* Zn2InPTe2 (Imm2): r2SCAN+rVV10 mean atomic volume 27.1 Å3/atom
* Mn4AgAl3 (P4/mmm): PBEsol theoretical density 6.83 g/cm^3, energy relative to competing phases 11 meV atom⁻¹, DOS at the Fermi level 0.63 per eV per atom
* Sn2Nb2O5 (P21/c): r2SCAN+rVV10 E_f -2.22 eV per atom
* pyroxmangite (MnSiO3) (P-1): r2SCAN+U mean atomic volume 11.6 Å3/atom [measured: volume 11.60 Å³/atom (diffraction)]
* CsFeMoO5 (Pna21): HSE06 calculated bandgap 3.10 eV
* BaCaCo4O7 (Pna21): r2SCAN+U magnetic moment 0.15 μ_B/atom
* Na2TcPb (P-6m2): r²SCAN E_f -0.12 eV per atom
* ThGaSi (I41md), compare: mixture: LDA calculated Kohn–Sham gap in the local-density approximation (LDA) 0.00 eV
* La2Yb2Te5 (P21/m): r2SCAN+rVV10 (remark: the magnetic order is undecided) magnetic moment 0.03 μ_B/atom
* Cu2ZnMn3O8 (P4332): r2SCAN+rVV10 bulk modulus B_0 182 GPa
* SnGe2Sb (R-3m): r2SCAN+rVV10 E_f 0.06 eV per atom
* MgNiGe3As4 (P3m1): r2SCAN+rVV10 E_f -0.07 eV per atom
* La2PtGe2 (I41md): r²SCAN theoretical density 8.26 g/cm^3, energy relative to competing phases 40 meV atom⁻¹, atomisation energy per atom 5.33 eV per atom, DOS at the Fermi level 0.50 per eV per atom
* GeSi2N4 (R-3): r²SCAN magnetic moment 0.00 μ_B/atom
* Sc6Ga2O (Fm-3m): PBEsol theoretical density 4.35 g/cm^3, energy relative to competing phases 44 meV atom⁻¹, DOS at the Fermi level 0.83 per eV per atom
* L12 NbRh3, (221)-oriented surface: r²SCAN specific surface energy 2.74 J/m2